DFT results

In4Al2As5Sb [Cm, No. 8] (+2% (100) biaxial strain, out-of-plane dimension fixed) was studied in r2SCAN, where its average distance from each atom to its closest neighbor equals 2.568 Å, its smallest first-neighbour distance of arsenic equals 2.462 Å and its maximum distance from As to its first-shell neighbors equals 2.700 Å.
Within LDA, nitratine (sodium nitrate) (pressure: 8 GPa) (remark: without LO-TO splitting) is found to have an ω_max(Γ) of 1484 cm^-1. Measurements on NaNO3 (R-3c) find a highest zone-centre phonon of 1384 cm⁻¹ (powder, film, micro-Raman).
ordered Hf0.5Zr0.5N [Pmmn, No. 59] (biaxial ε∥ = +1%, (001) plane) was studied in PBE, where its average volume per atom equals 12 A^3/atom.
Within r2SCAN0, AlLaFe2O6 [R3, No. 146] is found to have a calculated lowest direct bandgap of 4.905 eV and a maximum site-projected spin moment of 4.185 μ_B.
Within PBE, rocksalt lithium hydride (uniaxial [111] strain of -2%) is found to have a low-frequency dielectric constant of 14. Experimentally, unstrained LiH (Fm-3m) has a static permittivity of 12.9 (298 K, lithium-7 isotope).
Within PET-OMat-S (machine-learned potential), FeNi7 [Cmmm, No. 65] (uniaxial [001] strain of -1.2%) is found to have an elastic strain energy of 1.321 meV atom⁻¹ and a uniaxial stress (+ tensile, − compressive) of -3.312 GPa.
Within MACE-MPA-0 (machine-learned potential), ordered Sn0.25Si0.75 [P-4m2, No. 115] (using the Si3Ge cell parameters) (remark: without LO-TO splitting) is found to have an ω_max(Γ) of 514 cm^-1.
TaSi4C5 [P3m1, No. 156] was studied in GFN1-xTB (tight binding), where its lowest zone-center optical phonon frequency (negative if imaginary) equals 70.27 cm^-1.
InGaAl2AsP2Sb [Pm] was studied in MS2, where its hole effective mass (harmonic mean over directions) equals 0.230 mₑ.
Within PBE, Zn2TiGeO6 [R3, No. 146] is found to have a lowest zone-center optical phonon frequency (negative if imaginary) of 99.48 cm^-1.
Within PBEsol+U, LaVO3 [R-3c] (on the lattice of LaNiO3) is found to have a net magnetization of 0.4 Bohr magnetons per atom.
ordered Hf0.75Ti0.25S2 [P-3m1, No. 164] was studied in rev-vdW-DF2 (remark: doubtful), where its electron effective mass m* equals 1.14 mₑ.